DFT results

1. Be2Cd2Se3Te (Pmm2, No. 25): PBE (remark: doubtful) ⟨ε∞⟩ 7.475, orientationally averaged refractive index in the long-wavelength limit 2.734
2. Mo4S5Se3 (P3m1, No. 156): r2SCAN+D3(BJ) (remark: doubtful) ⟨ε∞⟩ 12.41, orientationally averaged refractive index in the long-wavelength limit 3.523
3. AlBN2 (P-4m2, No. 115): PBE ⟨ε∞⟩ 4.762, orientationally averaged refractive index in the long-wavelength limit 2.182, birefringence (ne − no) 0.007
4. Ga2PAs (P-4m2), +0.5% biaxial strain in the (100) plane: PBEsol (remark: doubtful) ⟨ε∞⟩ 12.19, orientationally averaged refractive index in the long-wavelength limit 3.491
5. rock-salt CsBr (Fm-3m): PBEsol ⟨ε∞⟩ 2.650, orientationally averaged refractive index in the long-wavelength limit 1.628, birefringence (ne − no) 0.000 [lab value: CsBr (Pm-3m): electronic permittivity = 2.8, refractive index = 1.66 (mid-IR optics)]
6. calcium nitride hydride (P-3m1, No. 164), uniaxial strain ∥ [0001]: -3%: PBE ⟨ε∞⟩ 5.615
7. Ca3CdO4 (Cmmm, No. 65), uniaxial strain ∥ [100]: -1.5%: PBE+D3(BJ) ⟨ε∞⟩ 4.220, orientationally averaged refractive index in the long-wavelength limit 2.054
8. rock-salt magnesium sulfide (Fm-3m, No. 225), 5 GPa: PBEsol+D3(BJ)-ATM ⟨ε∞⟩ 5.564, orientationally averaged refractive index in the long-wavelength limit 2.359, birefringence (ne − no) 0.000 [lab value: MgS (B1, Fm-3m) at ambient pressure: refractive index = 2.271 (at 589 nm); MgS (rock salt, Fm-3m) at ambient pressure: electronic permittivity = 5.1]